{"compound": "orthorhombic Au3TaSe2Te2", "space_group": "Cmm2, no. 35", "method": "DFT-PBEsol", "crystal density [g/cc]": 8.679, "mean nearest-neighbour distance [angstrom]": 2.568, "lattice constant a [angstrom]": 8.424, "lattice parameter b [angstrom]": 8.837, "c [angstrom]": 6.091, "average distance from the Au site to its 6 nearest neighbors [angstrom]": 2.774}
{"compound": "CuAsN2", "space_group": "I-42d", "system": "on the lattice of CuPN2", "method": "DFT (LDA)", "calculated lowest direct bandgap [eV]": 0.923}
{"compound": "orthorhombic WMo3Se2Te6", "space_group": "Imm2, no. 44", "system": "[001]–[100] shear strain: +2.25%", "method": "DFT-PBE", "remark": "doubtful: the k-points may have missed a band edge, or a crossing of bands", "calculated electronic band gap [eV]": 0.7}
{"compound": "Tl", "space_group": "P63/mmc", "system": "at 1.5 GPa", "method": "DFT-PBE", "mean density of states in a window of roughly ±0.2 eV centred on EF [states/eV per atom]": 0.439, "mean magnitude of the group velocity on the Fermi surface [10⁵ m/s]": 11.01, "isotropically averaged Drude plasma energy [eV]": 7.581, "intraband plasma frequency ωp (E ∥ ab) [eV]": 7.062, "Drude ħω_p (c-axis component) [eV]": 8.525, "direction-averaged ρλ [10⁻¹⁶ Ω m²]": 10.98}
{"compound": "trigonal magnesium tin nitride MgSnN2", "space_group": "P3m1, no. 156", "system": "-1.6% (11-20) biaxial strain", "method": "WC", "mean atomic volume [Å³/atom]": 14}
{"compound": "hexagonal SbB7N8", "space_group": "P-6m2, no. 187", "method": "r²SCAN+D3(BJ)", "mean density of states in a window of roughly ±0.4 eV centred on EF [states/eV per atom]": 0.109}
{"compound": "tin sulfide SnS", "system": "atomically thin sheet", "method": "DFT-PBEsol", "hole effective mass mh* harmonically averaged over directions [mₑ]": 0.158}
{"compound": "orthorhombic strontium calcium zinc nitride SrCa3Zn2N4", "space_group": "Amm2, no. 38", "system": "-0.75% (001) biaxial strain", "method": "DFT (LDA)", "remark": "doubtful", "hole effective mass mh* harmonically averaged over directions [mₑ]": 0.763}
{"compound": "monoclinic zirconium platinum nickel germanide ZrPt2NiGe4", "space_group": "Pm, no. 6", "system": "[010] axis strained uniaxially by -1%", "method": "DFT-PBEsol", "mean atomic volume [Å³/atom]": 16}
{"compound": "WSeTe", "system": "sheet, +2.4% biaxial strain in its plane", "method": "MACE-MPA-0 (machine-learned potential)", "remark": "without LO-TO splitting", "highest-frequency Γ mode without LO–TO splitting [cm-1]": 253}
{"compound": "tetragonal Cd5Ge3H", "space_group": "I4/mcm, no. 140", "method": "PBE+D3(BJ)", "mean density of states in a window of roughly ±0.4 eV centred on EF [states/eV per atom]": 0.321}
{"compound": "tetragonal chromium cobalt arsenide CrCoAs", "space_group": "P4/nmm, no. 129", "system": "+4.5% biaxial strain in (001), no Poisson relaxation", "method": "DFT (LDA)", "net magnetization [μB/atom]": 0.7}
{"compound": "MoSeTe", "system": "atomically thin sheet, uniaxial ΔL/L0 = +2.4% along the in-plane direction orthogonal to a shortest lattice vector", "method": "PET-OMAD-S (machine-learned potential)", "E_strain [meV per atom]": 5.140, "in-plane uniaxial stress (+ tensile, − compressive) [N/m]": 2.050}
{"compound": "tetragonal SrSnO2S", "space_group": "P4/mmm, no. 123", "method": "SevenNet-0 (machine-learned potential)", "lowest optical phonon frequency at Γ (imaginary shown as negative) [cm-1]": -159.1}
{"compound": "rhombohedral ruthenium cobalt silicide RuCoSi4", "space_group": "R-3m, no. 166", "system": "under an applied pressure of 6 GPa", "method": "MS2", "mean density of states in a window of roughly ±0.2 eV centred on EF [states/eV per atom]": 0.332}
{"compound": "AlB2N3", "space_group": "Cmcm", "method": "rev-vdW-DF2", "mean atomic volume [Å³/atom]": 10}
{"compound": "orthorhombic ordered Hf0.25Zr0.75S2", "space_group": "Cmmm, no. 65", "method": "MACE-MPA-0 (machine-learned potential)", "remark": "doubtful: it relaxed to a cell whose proportions differ from the given one's by over 8%", "lowest optical phonon frequency at Γ (imaginary shown as negative) [cm-1]": -110.4}
{"compound": "monoclinic SnSi4C2Ge3", "space_group": "Cm, no. 8", "method": "revPBE", "remark": "doubtful: it includes the strain energy of another functional's geometry", "ΔEf [eV atom⁻¹]": 0.3}
{"compound": "InGaAs2", "space_group": "P3m1", "method": "DFT-PBEsol", "mean atomic volume [Å³/atom]": 25}
{"compound": "trigonal ordered Hf0.25Ti0.75O2", "space_group": "P3m1, no. 156", "method": "DFT-PBE", "calculated electronic band gap [eV]": 3.4}
{"compound": "cubic LaFeO3", "space_group": "Pm-3m, no. 221", "expt.": "LaFeO3 (Pnma): volume 12.11 Å³/atom (diffraction)", "method": "DFT-r2SCAN", "mean atomic volume [Å³/atom]": 12}
{"compound": "tetragonal potassium lanthanum tin oxide KLaSn2O6", "space_group": "P4/mmm, no. 123", "system": "+2.4% (001) biaxial strain", "method": "DFT-r2SCAN", "mean atomic volume [Å³/atom]": 14}
{"compound": "tetragonal sodium antimonide NaSb", "space_group": "P4/mmm, no. 123", "method": "DFT-PBE", "mean density of states in a window of roughly ±0.2 eV centred on EF [states/eV per atom]": 0.329, "mean magnitude of the group velocity on the Fermi surface [10⁵ m/s]": 11.29}
{"compound": "orthorhombic GeSi2O6", "space_group": "C222, no. 21", "system": "+3% biaxial strain in (001), no Poisson relaxation", "method": "DFT-PBE", "effective mass of electrons [mₑ]": 0.52}
{"compound": "VSi2", "space_group": "I4/mmm", "method": "optB88-vdW", "lowest optical phonon frequency at Γ (imaginary shown as negative) [cm-1]": 276.1}
{"compound": "orthorhombic titanium tantalum silicide TiTaSi2", "space_group": "Immm, no. 71", "system": "+1% (010) biaxial strain", "method": "DFT-PBE", "lattice constant a [angstrom]": 3.607, "lattice parameter b [angstrom]": 4.514, "c [angstrom]": 7.595, "crystal density [g/cc]": 7.654, "mean nearest-neighbour distance [angstrom]": 2.607, "shortest Si–neighbor distance in the first coordination shell [angstrom]": 2.594}
{"compound": "SrCdF4", "space_group": "P4/mmm", "method": "WC", "mean atomic volume [Å³/atom]": 14}
{"compound": "orthorhombic ytterbium silicide YbSi", "space_group": "Cmcm, no. 63", "system": "[100] axis strained uniaxially by +0.8%", "method": "MACE-MPA-0 (machine-learned potential)", "lowest optical phonon frequency at Γ (imaginary shown as negative) [cm-1]": 66.76}
{"compound": "cubic aluminum nitride AlN", "space_group": "F-43m, no. 216", "method": "GLLB-SC", "hole effective mass mh* harmonically averaged over directions [mₑ]": 0.725}
{"compound": "Na2CoInF7", "space_group": "Ima2", "method": "DFT-r2SCAN", "largest local magnetic moment (spin contribution) [μ_B]": 2.770}
{"compound": "ilmenite-type NaNbO3", "space_group": "R-3", "expt.": "volume 12.83 Å³/atom (diffraction)", "method": "MACE-MPA-0 (machine-learned potential)", "mean atomic volume [Å³/atom]": 14}
{"compound": "VTaSe4", "space_group": "P-6m2", "system": "no spin", "method": "vdW-DF-cx", "remark": "doubtful", "mean density of states in a window of roughly ±0.4 eV centred on EF [states/eV per atom]": 0.734}